Computed values

Within r2SCAN, AuZn$_{3}$ [P6$_{3}$/mmc, No. 194] is found to have an interband ε2 (3 eV) of 11 and an interband ε2 (5 eV) of 3.0.
Within r2SCAN+rVV10, IrO$_{2}$H$_{5}$Cl$_{6}$ [C2/c, No. 15] is found to have a formation energy of -0.83 eV/atom.
Al(TeO$_{3}$)F [P2$_{1}$/c, No. 14] was studied in r2SCAN, where its electron density of states mass equals 5.1 m_e, its effective density of conduction states at 300 K equals 2.9e+20 per cm³, its distance to the next conduction band equals 0.00 eV, its hole mass equals 1.8 m_e, its hole density of states mass equals 3.4 m_e and its effective density of valence states at 300 K equals 1.5e+20 per cm³.
Rb$_{2}$CaCdAs$_{2}$ [P$\bar{4}$m2, No. 115] was studied in r2SCAN+rVV10, where its electron density of states mass equals 0.15 m_e, its effective density of conduction states at 300 K equals 1.4e+18 per cm³, its distance to the next conduction band equals 1.33 eV, its hole mass equals 1.1 m_e, its hole density of states mass equals 2.7 m_e and its effective density of valence states at 300 K equals 1.1e+20 per cm³.
Within r2SCAN+rVV10, C$_{16}$H$_{18}$N$_{4}$O$_{4}$ [P$\bar{1}$, No. 2] is found to have a volume of 8.8 Å³/atom. Experiment gives it a volume of 9.36 Å³/atom (120 K, diffraction).
CuScSnTe$_{3}$ [Cmcm, No. 63] was studied in r2SCAN+rVV10, where its mean Bader basin volume (Cu) equals 15.1 Å³, its mean Bader basin volume (Sc) equals 11.8 Å³, its mean Bader basin volume (Sn) equals 24.6 Å³ and its mean Bader basin volume (Te) equals 35.2 Å³.
Within r2SCAN, Ta4Nb2Fe7 [R-3m] is found to have a nearest neighbours (Fe–Fe) of 2.44 Å, a nearest neighbours (Ta–Ta) of 2.59 Å, a nearest neighbours (Ta–Fe) of 2.71 Å and a nearest neighbours (Ta–Nb) of 2.79 Å.
C$_{10}$H$_{14}$O$_{5}$ [P$\bar{1}$, No. 2] was studied in r2SCAN+rVV10, where its nearest neighbours (C–H) equals 1.08 Å, its nearest neighbours (C–O) equals 1.22 Å and its nearest neighbours (C–C) equals 1.33 Å.
Within r2SCAN, RuSeS [P213] is found to have a mean Bader charge (Ru) of 0.54 e, a mean Bader charge (Se) of -0.09 e and a mean Bader charge (S) of -0.44 e.
Within r2SCAN, YScIr$_{4}$ [F$\bar{4}$3m, No. 216] (remark: metallic, and in good metals electrons carry most of the heat) is found to have an electronic thermal conductivity by Wiedemann Franz at 300 K of 8.4 W/(m K), a bulk over shear modulus of 2.47, a longitudinal sound speed of 4.88 km/s, a transverse sound speed of 2.50 km/s, a mean sound speed of 2.80 km/s, a Debye temperature of 323 K and a minimum lattice thermal conductivity of 0.82 W/(m K).
rubidium copper ruthenium chloride (RbCuRuCl₆) [C2, monoclinic] was studied in r2SCAN+rVV10, where its effective density of valence states at 300 K equals 6.3e+20 per cm³, its distance to the next valence band of its spin equals 0.02 eV and its distance to the valence top of the other spin equals 0.30 eV.
Within r2SCAN, Tl$_{2}$AgF$_{6}$ [P4$_{2}$/mnm, No. 136] is found to have an interband ε2 (0.5 eV) of 0.05, an interband ε2 (0.75 eV) of 0.05, an interband ε2 (1 eV) of 2.2, an interband ε2 (1.25 eV) of 4.2, an interband ε2 (1.5 eV) of 2.5 and an interband ε2 (2 eV) of 1.3.
Within r2SCAN, Ti3NbFe8 [R3m] is found to have an electrons per atom (filled shells, Ti 3d) of 2.9, a band centre from the Fermi level (filled shells, Ti 3d) of -2.10 eV, an electrons per atom (filled shells, Nb 4d) of 4.4, a band centre from the Fermi level (filled shells, Nb 4d) of -2.66 eV, an electrons per atom (filled shells, Fe 3d) of 6.8 and a band centre from the Fermi level (filled shells, Fe 3d) of -2.73 eV.
K4H3Br [P-3m1] was studied in r2SCAN+SOC, where its valence spin splitting equals 0.00 meV, its valence spin splitting coefficient α equals 0.00 eV Å, its conduction spin splitting equals 0.00 meV and its conduction spin splitting coefficient α equals 0.00 eV Å.
Rh$_{8}$Al [I4/mmm, No. 139] was studied in r2SCAN, where its reflectance (450 nm) equals 72 %, its reflectance (550 nm) equals 75 %, its reflectance (633 nm) equals 77 % and its reflectance (650 nm) equals 77 %.
Within r2SCAN, Mg$_{2}$HfNb$_{3}$N$_{6}$ [C2/m, No. 12] is found to have a calculated band gap with spin-orbit coupling of 0.00 eV.
YHf$_{2}$Ga$_{2}$ [P4/mbm, No. 127] was studied in r2SCAN, where its field gradient Vzz (Y) equals 7.33 ×10²¹ V/m², its field gradient's asymmetry (Y) equals 0.00, its field gradient Vzz (Hf) equals -22.1 ×10²¹ V/m², its field gradient's asymmetry (Hf) equals 0.71, its quadrupole coupling size (Hf) equals 1798 MHz and its highest NQR line (Hf) equals 364 MHz.
Within r2SCAN+U+rVV10, Na$_{2}$SrMnBr$_{8}$ [P2/m, No. 10] is found to have a formation energy of -1.41 eV/atom.
PrCr$_{2}$Si$_{2}$C [P4/mmm, No. 123] was studied in r2SCAN, where its mean interband ε2 from 800 to 2500 nm equals 34.
C$_{4}$H$_{14}$Cl$_{4}$HgN$_{2}$ [P2$_{1}$/c, No. 14] was studied in r2SCAN+rVV10, where its electron effective mass equals 1.10 m_e.
Within r2SCAN, Ni$_{6}$AlGe [P4/mmm, No. 123] is found to have a states at the Fermi level of 0.65 per eV per atom.
Within r2SCAN, KCrTeO$_{6}$ [P312, No. 149] is found to have a mean Bader basin volume (K) of 20.8 Å³, a mean Bader basin volume (Cr) of 6.4 Å³, a mean Bader basin volume (Te) of 8.9 Å³ and a mean Bader basin volume (O) of 15.7 Å³.
Within r2SCAN+rVV10 shifted to the HSE06 gap, MgGeF$_{6}$·6H$_{2}$O [P2$_{1}$/c, No. 14] is found to have a refractive index at long wavelengths of 1.38, an electronic permittivity of 1.89, a refractive index at 589 nm of 1.38, a birefringence at long wavelengths of 0.022, a birefringence at 589 nm of 0.022 and a Abbe number of 100.
Within r2SCAN, La$_{3}$Co$_{2}$Si$_{2}$N$_{3}$ [I4/mmm, No. 139] is found to have an interband ε2 (0.5 eV) of 7.3, an interband ε2 (0.75 eV) of 12, an interband ε2 (1 eV) of 9.3, an interband ε2 (1.25 eV) of 4.8, an interband ε2 (1.5 eV) of 5.6 and an interband ε2 (2 eV) of 9.9.
Within r2SCAN, Ca$_{2}$ZnAl$_{7}$ [P4mm, No. 99] is found to have a resistivity times mean free path along worst axis of 71.2 ×10⁻¹⁶ Ω m².
Within r2SCAN+rVV10, NaLaSe$_{2}$ [R$\bar{3}$m, No. 166] is found to have a mean Bader basin volume (Na) of 9.9 Å³, a mean Bader basin volume (La) of 22.0 Å³ and a mean Bader basin volume (Se) of 40.1 Å³.
potassium silver rhodium fluoride (KAgRhF₆) [P312, trigonal] was studied in r2SCAN, where its magnetisation equals 0.075 T and its spin polarisation at Fermi level equals -100 %.
FrCoTaO$_{2}$F$_{4}$ [C2, No. 5] was studied in r2SCAN+U, where its electrons per atom (filled shells, F 2p) equals 5.7 and its band centre from the valence band top (filled shells, F 2p) equals -4.39 eV.
Within r2SCAN, Hf$_{2}$Ta$_{3}$Ga$_{4}$ [P2$_{1}$/c, No. 14] is found to have a states at Fermi level with spin-orbit coupling of 0.49 per eV per atom.
ScZrAl2 [Amm2] was studied in r2SCAN, where its magnetic moment equals 0.00 μB/atom.
Within r2SCAN, cubic CuIr$_{2}$S$_{4}$ is found to have a reflectance (450 nm) of 36 %, a reflectance (550 nm) of 36 %, a reflectance (633 nm) of 33 % and a reflectance (650 nm) of 32 %.
Within r2SCAN, ScMgRhSn [F$\bar{4}$3m, No. 216] is found to have an electron density of states mass of 4.1 m_e, an effective density of conduction states at 300 K of 2.1e+20 per cm³, a distance to the next conduction band of 1.34 eV, a hole mass of 0.46 m_e, a hole density of states mass of 2.7 m_e and an effective density of valence states at 300 K of 1.1e+20 per cm³.